Calculated properties

crystal & symmetry & system & expt. & method & remark & result \\
\hline
PbSe & No. 63 & - & PbSe (Fm-3m): volume 28.71 Å³/atom (diffraction) & r²SCAN+rVV10 & - & average volume per atom 28 Å³ per atom \\
MnCoPd2 & No. 47 & +1% [001] uniaxial strain & - & WC & - & net magnetization 1.6 μB per atom \\
HfZrO4 & No. 7 & (100) biaxial strain, ε = +0.75% & - & PET-OMAD-S (machine-learned potential) & - & energy relative to the unstrained structure 1.528 meV/atom; direction-averaged in-plane stress σip (positive for tension) 2.823 GPa \\
Fe7CoPdNi5 & No. 99 & (001) biaxial strain, ε = -1.5% & - & PBEsol & - & net magnetization 1.6 μB per atom \\
V3AlC2 & No. 194 & - & - & PBEsol & - & density of states within about 0.4 eV of the Fermi energy 0.497 states/eV per atom \\
HfZrTiTe6 & No. 156 & (0001) biaxial strain, ε = +0.75% & - & PBE+D3(BJ) & - & average volume per atom 28 Å³ per atom \\
cubic NaTaO3 & No. 221 & - & volume 12.15 Å³/atom (diffraction) & CHGNet 0.3.0 (machine-learned potential) & - & average volume per atom 13 Å³ per atom \\
rock-salt BaO & No. 225 & - & smallest direct gap 3.98 eV (NaCl type, single crystal, 2 K, direct gap at X point) & GLLB-SC & - & calculated minimum direct band gap 4.700 eV \\
Tl2CsScF6 & I4/m & at 4 GPa & - & r2SCAN & - & effective mass of electrons 0.50 m_e \\
body-centered cubic V & - & - & bulk modulus 158 GPa & MEAM (force field) & - & compression modulus 159 GPa \\
MgGeN2 & R3m & +1.5% biaxial strain in the (0001) plane & MgGeN2 (Pna21): band gap 4.28 eV (film, optical transmittance) & r2SCAN & - & calculated minimum direct band gap 0.451 eV \\
shandite-type Rh3Pb2Se2 & - & - & - & SCAN & doubtful: it includes the strain energy of another functional's geometry & heat of formation -0.3 eV/atom \\